Calculated properties

Q: What does DFT (PBEsol) give for BaMo<sub>2</sub>O<sub>4</sub> (space group I4<sub>1</sub>/amd)?
A: The volume is 13.6 Å³/atom.

Q: What does HSE06 hybrid DFT give for ZrSiO4 (space group I41/amd) (+1% biaxial strain in the (110) plane)?
A: The volume is 11.0 Å³/atom.
In experiments on unstrained ZrSiO4 (I41/amd), the volume is 10.88 Å³/atom (diffraction).

Task: estimate the PET-MAD-S 1.6 (machine-learned potential) result for YLuAl2O6 (space group P-3m1) (-1% uniaxial strain along [1-100]).
Answer: volume 11.4 Å³/atom

Task: estimate the rMS-RPBEl result for Hf<sub>4</sub>CrC<sub>2</sub>Te (space group P-6m2) (remark: doubtful).
Answer: volume 16.9 Å³/atom

Q: What does HSE06+D3 give for C<sub>2</sub>F<sub>6</sub>Se (space group P2<sub>1</sub>/m) (under 3 GPa) (remark: doubtful: two programs disagree under rev-vdW-DF2)?
A: The volume is 12.5 Å³/atom.

Task: estimate the DFT-LDA result for C18H12N6NiS4 (space group P-1) (at 2 GPa).
Answer: volume 10.5 Å³/atom
Measurements on C18H12N6NiS4 (P-1) at ambient pressure find a volume of 12.44 Å³/atom (100 K, diffraction).

Q: What does HSE06+D3(BJ) give for C<sub>10</sub>H<sub>2</sub>F<sub>4</sub>O<sub>2</sub>S (space group P-1)?
A: The volume is 12.1 Å³/atom.
Measurements on it find a volume of 11.88 Å³/atom (120 K, diffraction).

Task: estimate the SevenNet-0 (machine-learned potential) result for Sr3Zn2Sn2 (space group Immm) (-1.5% biaxial strain in the (001) plane).
Answer: volume 31.0 Å³/atom

Task: estimate the LDA+U result for InSc<sub>2</sub>AlO<sub>5</sub> (space group P3m1).
Answer: volume 12.5 Å³/atom

Task: estimate the r²SCAN+D3(BJ)-ATM result for Hf8Pt (space group I4/mmm).
Answer: volume 20.7 Å³/atom

Task: estimate the PET-OMat-S (machine-learned potential) result for NbAu (space group P4/mmm) (+2% (001) biaxial strain).
Answer: volume 18.1 Å³/atom

Task: estimate the PET-OMat-S (machine-learned potential) result for Cu<sub>3</sub>Sn<sub>4</sub> (space group P-3m1).
Answer: volume 21.3 Å³/atom

Task: estimate the PET-OMat-S (machine-learned potential) result for Al<sub>4</sub>B<sub>3</sub>N<sub>6</sub>P (space group R3m).
Answer: volume 9.5 Å³/atom

Q: What does DFT (PBEsol) give for In<sub>5</sub>N<sub>2</sub>Sb<sub>3</sub> (space group Imm2)?
A: The volume is 23.0 Å³/atom.

Q: What does DFT-LDA give for HfZr<sub>7</sub>C<sub>4</sub>N (space group R3m)?
A: The volume is 15.1 Å³/atom.

Task: estimate the r2SCAN meta-GGA result for TaWFe<sub>4</sub> (space group P-3m1).
Answer: volume 13.2 Å³/atom

Task: estimate the PET-OMAD-S (machine-learned potential) result for Ba<sub>3</sub>SrMg<sub>2</sub>Si<sub>4</sub>O<sub>14</sub> (space group Cm) (uniaxial [010] strain of +2%).
Answer: volume 14.9 Å³/atom

Q: What does r²SCAN+rVV10 give for SiSTe (space group P2/m)?
A: The volume is 23.1 Å³/atom.

Q: What does DFT (PBEsol) give for MgZr<sub>3</sub>C (space group Pm-3m)?
A: The volume is 18.8 Å³/atom.

Task: estimate the PET-MAD-S 1.6 (machine-learned potential) result for HgPb<sub>2</sub>Sn<sub>3</sub>Te<sub>5</sub>Se (space group Cm).
Answer: volume 32.1 Å³/atom

Task: estimate the DFT (PBEsol) result for L21 TiCu<sub>2</sub>Al.
Answer: volume 13.3 Å³/atom
When it is measured, the volume is 13.66 Å³/atom (diffraction).

Task: estimate the vdW-DF3-opt1 result for CsVN<sub>2</sub> (space group Fd-3m) (uniaxial [110] strain of +1%).
Answer: volume 17.9 Å³/atom

Task: estimate the DFT (PBEsol) result for CaY<sub>2</sub>Pt<sub>3</sub> (space group P4/mmm).
Answer: volume 20.6 Å³/atom

Task: estimate the DFT (PBEsol) result for cubic KCdF3 (space group Pm-3m).
Answer: volume 16.8 Å³/atom
In experiments on KCdF3 (Pnma), the volume is 16.13 Å³/atom (diffraction).